DFT results

crystal & symmetry & case & experiment & method & remark & volume per atom [A^3/atom] \\
\hline
TbNaS₂ & R-3m & - & - & HSE & - & 23 \\
Mn5CoNi & R3m & -2% biaxial strain in the (0001) plane & - & r²SCAN & - & 10 \\
CoRu₄V₅ & P4/mmm & - & - & r²SCAN & - & 13 \\
Al₂Ru & I4/mmm & -0.75% biaxial strain in the (100) plane & - & PET-OMat-S (machine-learned potential) & - & 14 \\
Al₂Pd₄La & I4/mmm & - & - & BEEF-vdW & - & 18 \\
BaCu2O2 & I41/amd & +3% biaxial strain in the (001) plane & unstrained BaCu2O2 (I41/amd): volume 16.48 Å³/atom (diffraction) & r²SCAN & - & 17 \\
PdPtCo₆ & P4/mmm & - & - & GGA-PBEsol & - & 12 \\
AlSnIr₂Fe₂Ti₂ & P-4m2 & -2% uniaxial strain along [110] & - & HISS & doubtful: the cells may be in different spin or electronic states, so their differences needn't come from the stated change & 14 \\
beta-KrF₂ & - & at 2 GPa & - & SevenNet-l3i5+D3(BJ) (machine-learned potential) & - & 19 \\
Hg2GeSiAs4 & P1 & - & - & r²SCAN & - & 25 \\
Au3Ag & Pmm2 & - & - & HSE & - & 18 \\
Pt2AuTe6 & P-31m & - & - & OFR2 & - & 25 \\